C2 Ge1 O6 [#21] by PBEsol -> average electron effective mass 0.76 mₑ
C1 Li1 [#71] by HSEsol -> theoretical minimum direct band gap 4.681 eV
Al1 Ga3 In2 Sb6 [#8], shear strain of +2.4% between the [010] and [100] directions by PBE -> strain energy per atom 1.379 meV atom⁻¹, τ 0.593 GPa
Ag3 O3 P1 [#161] by PBE+D3 -> average electron effective mass 0.52 mₑ
Ge2 Si2 Ta1 W1 [#123] by PBEsol -> B_0 196 GPa
ordered Mg0.8Zn0.2O [#166], biaxially strained by -1.5% in the (10-10) plane by SevenNet-l3i5+D3(BJ) (machine-learned potential) -> strain energy per atom 4.489 meV atom⁻¹, mean in-plane stress (negative in compression) -5.239 GPa
Al2 Lu1 O6 Sc1 [#164], at p = 5 GPa by PET-OMat-S (machine-learned potential) -> V/N 10.7 Å³ per atom
Ge1 Mg2 O6 Zr1 [#146] by PBE -> B_0 137 GPa
Mn1 S2 Zn1 [#8] by PW91 (remark: doubtful) -> orientationally averaged effective hole mass (harmonic average) 0.958 mₑ
Cl6 Cs4 Pb1 [#167], biaxially strained by -0.8% in the (11-20) plane by PBE -> a 13.41 Å, c 16.68 Å, ρ 3.622 g/cm3, average nearest-neighbor distance 3.152 Å, d_min(Pb–first shell) 2.919 Å, maximum first-shell bond length around lead 2.925 Å [measured: unstrained Cl6 Cs4 Pb1 (trigonal phase I, R-3c): a = 13.154, c = 16.599 Å (single crystal, 300 K, hexagonal setting, single-crystal X-ray diffraction)]
Pt1 Se4 Ta1 [#15] by PBE+D3(BJ) -> V/N 21.3 Å³ per atom
ordered Hf0.5Ti0.5SnS4 [#12] by GLLB-SC (remark: doubtful) -> orientationally averaged effective hole mass (harmonic average) 0.462 mₑ
ordered Ta0.5Nb0.5Co3 [#123], biaxially strained by -1.2% in the (100) plane by SevenNet-0 (machine-learned potential) -> strain energy per atom 2.435 meV atom⁻¹, mean in-plane stress (negative in compression) -2.787 GPa
AlBN2 [P-6m2] by PBE+D3(BJ) -> V/N 12.1 Å³ per atom
fluorite-type SiO2 [#225] by MS2 -> theoretical minimum direct band gap 2.395 eV [measured: SiO2 (P42/mnm): optical gap 8.75 eV (single crystal, 290 K, optical absorption threshold)]
ordered Hf0.6Zr0.2Ti0.2N [#44] by PBE -> E_form -1.74 eV per atom
Al1 Ga1 O3 [#62] by r2SCAN -> E_form -2.54 eV per atom
ordered Ge0.5Si0.5O2 [#65], at the lattice parameters of SnSiO4 by PBEsol (remark: doubtful) -> average high-frequency dielectric constant 4.673
Cs1 I3 Pb1 [#62] by PBE+D3(BJ) -> theoretical minimum direct band gap 2.470 eV
Ga1 Sb2 Tl1 [#115] by SevenNet-l3i5 (machine-learned potential) -> B_0 36 GPa
Ga1 P1 [#194], at p = 1.5 GPa by HSE06 -> theoretical band gap E_g 0.71 eV [measured: Ga1 P1 (phase not stated) at ambient pressure: band gap 2.2 eV (indirect (apparently), absorption edge, optical absorption)]
In1 Th2 [#140] by PET-OMat-S (machine-learned potential) -> lowest zone-centre optic mode frequency (negative when imaginary) 52.41 cm⁻¹
W2Mo2Se7Te [P3m1] by HSE06@PBE -> theoretical band gap E_g 1.04 eV
C1 Si3 [#115] by PBEsol -> V/N 14.5 Å³ per atom
Al1 Ga1 Mg1 Se4 [#82], at p = 4 GPa by HSE06 -> theoretical band gap E_g 3.50 eV
ordered Hf1.5Zr0.5N [#38], biaxially strained by -3% in the (001) plane by PBE -> a 3.173 Å, b-axis lattice constant 7.337 Å, c 7.767 Å, ρ 12.03 g/cm3, average nearest-neighbor distance 2.199 Å, d_min(Hf–first shell) 2.169 Å
bcc Fe [Im-3m] by AM05 -> elastic constant C12 161.7 GPa, elastic constant C44 119.9 GPa, largest on-site spin moment 2.140 Bohr magnetons, Hill-averaged Poisson ratio 0.300, longitudinal wave speed c_L in a polycrystal 6.256 km s⁻¹, S-wave velocity of the polycrystalline material 3.345 km s⁻¹ [measured: C12 141 GPa (α, single crystal), C44 116.4 GPa (bcc, single crystal, 298 K), ordered moment 2.2 μB (bcc, for Fe, 0 K, neutron diffraction), Poisson's ratio 0.29 (α, bcc), longitudinal speed of sound 5957 m/s (293 K), transverse speed of sound 3230 m/s (from measured elastic properties)]
La2 O6 Sc1 V1 [#123] by PBEsol -> electronic density of states near the Fermi level (within about 0.2 eV) 0.288 states/eV per atom, spin polarisation near the Fermi level 80.99 %, largest on-site spin moment 1.519 Bohr magnetons
Na2 Zn1 [#140] by PBE -> V/N 27.4 Å³ per atom
Pd1 Si1 [#194] by PBE -> V/N 15.9 Å³ per atom [measured: Pd1 Si1 (Pnma): volume 14.51 Å³/atom (diffraction)]
As2 Ca1 Pd2 [#139] by revPBE -> E_form -0.71 eV per atom
Ba1 O6 Pb1 Sn1 Zr1 [#99], at p = 5 GPa by r2SCAN -> average electron effective mass 0.46 mₑ